Calculated properties

| Crystal | Symmetry | System | Functional | Result | measured |
|---|---|---|---|---|---|
| anti-K2NiF4-type Bi$_{2}$Ba$_{4}$O | - | - | PET-OMat-S+D3(BJ) (machine-learned potential) | elastic stiffness constant C$_{44}$ 15.91 GPa | - |
| TiFe$_{2}$PbO$_{6}$ | R3 | - | DFT (PBEsol) | maximum site-projected spin moment 3.635 Bohr magnetons | - |
| CuNa$_{2}$F$_{4}$ | P2$_{1}$/c | +3% strain applied along the [010] axis | DFT (PBE) | distance from sodium to the furthest atom in its first coordination sphere 2.812 Å; mean transverse strain ε$_{trans}$ -0.971 % | - |
| ordered Ba$_{0.5}$Sr$_{0.5}$HfO$_{3}$ | Cmmm | - | DFT (PBEsol) | m$_{e}$* 0.47 m_e | - |
| Ag | R-3m | at 8 GPa | r2SCAN meta-GGA | atomic volume 16 A^3/atom | Ag (Fm-3m) at ambient pressure: volume = 17.05 Å³/atom (293 K, diffraction) |
| NiCoRu$_{2}$ | P3m1 | - | MACE-MPA-0 (machine-learned potential) | heat of formation 0.1 eV per atom | - |
| RuNi | P4/mmm | - | DFT (PBEsol) | D$_{calc}$ 11.13 g/cm³; average nearest-neighbor distance ⟨d$_{NN}$⟩ 2.558 Å; unit-cell edge length a 2.558 Å; c lattice constant 3.642 Å; average nearest-neighbor distance at the 12-coordinate Ru site 2.564 Å | - |
| zinc-blende copper monochloride | F$\bar{4}$3m | sphalerite-type input structure | CHGNet 0.3.0 (machine-learned potential) | B$_{0}$ 62 GPa | bulk modulus = 39.8 GPa (from measured elastic constants) |
| Al$_{7}$As$_{3}$PSb$_{3}$ | P1 | - | r2SCAN meta-GGA | theoretical energy band gap 1.6 eV | - |
| Co$_{3}$Mn | P4/mmm | - | revPBE | theoretical energy band gap 0.0 eV | - |
| vanadium(II) selenide | P6$_{3}$mc | - | DFT (PBEsol) | atomic volume 23 A^3/atom | VSe (P63/mmc): volume = 16.59 Å³/atom (diffraction) |
| Ni$_{3}$Co$_{3}$Fe$_{2}$ | P4mm | -3% biaxial strain parallel to (001) | DFT (PBEsol) | atomic volume 10 A^3/atom | - |
| Mg$_{3}$H$_{4}$O$_{5}$ | P$\bar{3}$m1 | +2% strain applied along the [1$\bar{1}$00] axis | r2SCAN+D3(BJ) | atomic volume 8 A^3/atom | - |
| praseodymium hexaboride | Pm$\bar{3}$m | - | DFT (PBEsol) | atomic volume 10 A^3/atom | volume = 10.00 Å³/atom (diffraction) |
| ordered GaP$_{0.5}$As$_{0.5}$ | Cm | -2% biaxial strain parallel to (100) | HSE06@PBE | theoretical direct band gap 2.025 eV | GaP0.5As0.5 (alloy, F-43m): smallest direct gap = 2.04 eV (polycrystal, 1e+17 carriers per cm³, 300 K, electroreflectance) |
| In$_{3}$La | Pm$\bar{3}$m | - | PW91 | heat of formation -0.5 eV per atom | formation enthalpy = -49.94 kcal/mol (AuCu3 type, 298 K, DTA) |